Calculated properties

Task: estimate the revPBE+D3 result for tetragonal cerium vanadate (CeVO4) (I4_1/amd).
Answer: net moment 0.17 μB per atom

Q: What does r²SCAN+D4 give for cubic KO6Os2 (Fd-3m) (remark: in its own antiferromagnetic order)?
A: The net moment is 0.00 μB per atom.

Q: What does revPBE give for Bi2Fe4O9 (Pbam) (remark: in its own antiferromagnetic order)?
A: The net moment is 0.00 μB per atom.

Task: estimate the PBEsol result for 211 MAX phase chromium aluminum carbide.
Answer: net moment 0.00 μB per atom

Q: What does revPBE+D3 give for Heusler MnNi2Sn (Fm-3m) (remark: D3 may have made this false)?
A: The net moment is 1.01 μB per atom.
In the lab, it shows a saturation moment per atom of 1.012 μB (saturation magnetisation).

Q: What does PBE+D3 give for C15 GdFe2 (Fd-3m)?
A: The net moment is 1.34 μB per atom.
Measurements on it find a saturation moment per atom of 1.13 μB (MgCu2 type).

Task: estimate the rev-vdW-DF2 result for skutterudite CeFe4P12.
Answer: net moment 0.00 μB per atom

Task: estimate the r²SCAN0 result for Heusler GaMnRu2 (Fm-3m) (remark: in its own antiferromagnetic order).
Answer: net moment 0.00 μB per atom

Task: estimate the PBEsol result for cementite (iron carbide) (Pnma).
Answer: net moment 1.22 μB per atom
As measured, it has a saturation moment per atom of 1.2 μB (cementite, 291 K, average per Fe atom at 18 C).

Q: What does BLYP give for fluorite europium(II) fluoride?
A: The net moment is 2.33 μB per atom.

Task: estimate the revPBE result for monoclinic chromium(II) sulfide (remark: in its own antiferromagnetic order).
Answer: net moment 0.00 μB per atom

Task: estimate the optB86b-vdW result for monoclinic manganese tetraboride (MnB4) (P2_1/c).
Answer: net moment 0.00 μB per atom